Simulation summary

When tetragonal BiOI [P4/nmm] (+1.6% biaxial strain in the (001) plane) is calculated with r2SCAN+D3(BJ), the volume per atom is 24.9 Å³ per atom. Measurements on unstrained BiOI (P4/nmm) find a volume of 24.16 Å³/atom (diffraction). We ran DFT (PBE) on rock-salt NiO (remark: doubtful) and found that its volume per atom is 9.0 Å³ per atom. In experiments on it, the volume is 9.11 Å³/atom (diffraction). We ran PBE+D3(BJ) on WSSe [P-6m2] and found that its volume per atom is 18.6 Å³ per atom. When Fe7Co4Ni3 [P4/mmm] (-2.25% uniaxial strain parallel to [001]) is calculated with DFT (PBEsol), the volume per atom is 11.0 Å³ per atom. We ran DFT-LDA on Sc2Ge2S5 [P-3m1] and found that its volume per atom is 19.4 Å³ per atom. We ran GFN1-xTB (tight binding) on GeC5 [P3m1] (+2.4% biaxial strain in the (0001) plane) and found that its volume per atom is 7.9 Å³ per atom. We ran r2SCAN meta-GGA on Hf3Zr5N8 [P-6m2] (+0.75% uniaxial strain parallel to [0001]) and found that its volume per atom is 11.9 Å³ per atom. We ran PET-OMat-S (machine-learned potential) on MoGeSi [Cmcm] and found that its volume per atom is 14.4 Å³ per atom. We ran DFT (PBE) on baddeleyite-type TiO2 [P2_1/c] and found that its volume per atom is 10.0 Å³ per atom. When TiO2 (P21/c) is measured, the volume is 8.68 Å³/atom (diffraction). When W3Mo2N5 [Cm] (+0.5% biaxial strain parallel to (100)) is calculated with DFT (PBEsol), the volume per atom is 10.1 Å³ per atom. When CuAu-ordered GaAlAs2 [P-4m2] is calculated with GFN1-xTB (tight binding), the volume per atom is 22.8 Å³ per atom. When LaYAl2O6 [P4/mmm] (+1.5% biaxial strain parallel to (001)) is calculated with DFT (PBE), the volume per atom is 10.9 Å³ per atom. When ZrTi2NiSi4 [Pm] is calculated with PET-OMat-S (machine-learned potential), the volume per atom is 15.7 Å³ per atom. When Pb5STe4 [I4/mmm] (+0.75% biaxial strain in the (001) plane) is calculated with DFT (PBE), the volume per atom is 34.4 Å³ per atom. When TaVH [Cm] (+1% biaxial strain parallel to (001)) is calculated with MACE-MPA-0 (machine-learned potential), the volume per atom is 11.5 Å³ per atom. We ran EAM (force field) on L12 CuNi3 (at 2 GPa) and found that its volume per atom is 11.0 Å³ per atom.